DFT results

Boltzmann equation in the hybrid HSE06 gives CaSiTeO6 [P312, trigonal] a coherence fraction κC/κL at 300 K (HSE06, BTE) of 1.15 %, an anisotropy factor κ_lat(max)/κ_lat(min) at T = 300 K from the BTE with the HSE06 hybrid functional of 2.98, a smallest principal value of the lattice thermal conductivity tensor at 300 K (HSE06) of 5.96 W m⁻¹ K⁻¹, an average phonon linewidth-to-frequency ratio at 300 K from the Boltzmann transport equation with HSE06 of 0.86 % and an average κL at 300 K (HSE06, BTE) of 13.83 W m⁻¹ K⁻¹.

Boltzmann equation in the hybrid HSE06 predicts that GdTb(PO4)2 [I-4m2, tetragonal] has a coherence fraction κC/κL at 300 K (HSE06, BTE) of 2.58 % and an average phonon linewidth-to-frequency ratio at 300 K from the Boltzmann transport equation with HSE06 of 1.06 %.

Measurements on ZnAs (Pbca) find a thermal conductivity of 2 W/(m K) (295 K, total conductivity measured at 2-400 K). Boltzmann equation in the hybrid HSE06 gives zinc monoarsenide (ZnAs) [Pbca, orthorhombic] a coherence fraction κC/κL at 300 K (HSE06, BTE) of 6.43 %, an anisotropy factor κ_lat(max)/κ_lat(min) at T = 300 K from the BTE with the HSE06 hybrid functional of 1.21, a lattice contribution to the thermal conductivity at 300 K, minimized over direction (Boltzmann equation, HSE06 hybrid functional) of 2.86 W m⁻¹ K⁻¹, an average phonon linewidth-to-frequency ratio at 300 K from the Boltzmann transport equation with HSE06 of 3.60 % and an average lattice thermal conductivity at 300 K (HSE06) of 3.2 W m⁻¹ K⁻¹.

Boltzmann equation in the hybrid HSE06 predicts that MgHfN2 [I41/amd, tetragonal] has a coherence fraction κC/κL at 300 K (HSE06, BTE) of 1.96 %, an anisotropy factor κ_lat(max)/κ_lat(min) at T = 300 K from the BTE with the HSE06 hybrid functional of 1.16, a lattice contribution to the thermal conductivity at 300 K, minimized over direction (Boltzmann equation, HSE06 hybrid functional) of 13.86 W m⁻¹ K⁻¹, an average phonon linewidth-to-frequency ratio at 300 K from the Boltzmann transport equation with HSE06 of 1.59 % and an average lattice thermal conductivity at 300 K (HSE06) of 15.3 W m⁻¹ K⁻¹.

Boltzmann equation in the hybrid HSE06 gives CaCrTeO6 [Cc, monoclinic] a coherence fraction κC/κL at 300 K (HSE06, BTE) of 7.28 % and a mean phonon Γ/ω (HSE06, 300 K) of 1.9 %.

Boltzmann equation in the hybrid HSE06 gives Ho2SeS2 [Immm, orthorhombic] a coherence fraction κC/κL at 300 K (HSE06, BTE) of 1.44 %, an anisotropy factor κ_lat(max)/κ_lat(min) at T = 300 K from the BTE with the HSE06 hybrid functional of 1.80, a lattice contribution to the thermal conductivity at 300 K, minimized over direction (Boltzmann equation, HSE06 hybrid functional) of 3.94 W m⁻¹ K⁻¹, an average phonon linewidth-to-frequency ratio at 300 K from the Boltzmann transport equation with HSE06 of 1.89 % and an average lattice thermal conductivity at 300 K (HSE06) of 5.96 W m⁻¹ K⁻¹.

Boltzmann equation in the hybrid HSE06 gives Bi4MgO9 [P2/c, monoclinic] a coherence fraction κC/κL at 300 K (HSE06, BTE) of 40.54 %, a κ_lat anisotropy (most conductive over least conductive direction) at T = 300 K in HSE06 of 1.35, a smallest principal value of the lattice thermal conductivity tensor at 300 K (HSE06) of 1.05 W m⁻¹ K⁻¹, a mean phonon Γ/ω (HSE06, 300 K) of 4.9 % and an average κL at 300 K (HSE06, BTE) of 1.23 W m⁻¹ K⁻¹.

Boltzmann equation in the hybrid HSE06 predicts that Sr2Sb2O7 [Imma] has a coherence fraction κC/κL at 300 K (HSE06, BTE) of 13.50 %, a κ_lat anisotropy (most conductive over least conductive direction) at T = 300 K in HSE06 of 1.17, a smallest principal value of the lattice thermal conductivity tensor at 300 K (HSE06) of 3.50 W m⁻¹ K⁻¹, a mean phonon Γ/ω (HSE06, 300 K) of 2.3 % and an average κL at 300 K (HSE06, BTE) of 3.81 W m⁻¹ K⁻¹.